We ran PBEsol on a (100) slab of InBi (indium bismuthide) [P4/nmm] (film 14.7 angstroms in thickness) and found that its theoretical band gap is 0.0 eV.
When GaAl3O6 [R3] is calculated with PBE0, the theoretical band gap is 7.1 eV. As measured, GaAl3O6 (alloy, R-3c) has a band gap of 7.88 eV (film, XPS energy-loss onset).
When AsClMgZn [P3m1] is calculated with r²SCAN+D3(BJ), the theoretical band gap is 0.2 eV.
We ran HSE06 on the (11-20) surface of Al5PAs3Sb [R3m] (4.0 Å film) and found that its theoretical band gap is 2.6 eV.
When a (0001)-oriented PbTi3 surface [P63/mmc] (film 4.7 angstroms in thickness) is calculated with PBEsol, the theoretical band gap is 0.0 eV.
When TiZrSnSiO8 [P-1] is calculated with HSE06, the theoretical band gap is 3.3 eV.
We ran B3LYP on Mg5CdS6 [P31m] and found that its theoretical band gap is 4.5 eV.
We ran PBEsol on the (001) surface of MgHg2 [I4/mmm] (8.8 Å film) and found that its theoretical band gap is 0.0 eV. Experiment gives bulk MgHg2 (tI6 (MoSi2), I4/mmm) a band gap of 0 eV (a metal, no gap).
We ran WC on a (110) slab of Hg2K (thickness ~9 Å, Au replacing the outermost Hg atoms) and found that its theoretical band gap is 0.0 eV.
We ran HSE06@PBE on As2Ga2InP [I-4m2] and found that its theoretical band gap is 1.2 eV.
We ran PBE on CoMoS2Se2 [Cm] and found that its theoretical band gap is 0.0 eV.
When ordered Si1.5Ge0.5C [Cc] is calculated with HSE06 (remark: doubtful: the step to a band edge, which was taken from another method's bands, may not hold here), the theoretical band gap is 0.8 eV.
We ran PBE on a (100)-oriented CoP2PtW2 surface [Pmn21] (film 5.9 angstroms in thickness) and found that its theoretical band gap is 0.0 eV.
We ran LDA on akimotoite (magnesium metasilicate) [R-3] and found that its theoretical band gap is 6.4 eV. In experiments on MgSiO3 (enstatite, Pbca), the band gap is 8.8 eV (300 K, normal-incidence specular reflectance).
We ran HSE06@PBE on HfGeO4 (hafnium germanate) [C2/m] and found that its theoretical band gap is 5.3 eV.
We ran PBE0@PBE on LiInSe2 (lithium indium selenide) [Pna21] and found that its theoretical band gap is 3.1 eV. Experimentally, LiInSe2 (Pna21) has a band gap of 2.83 eV (300 K, UV-vis-NIR transmission).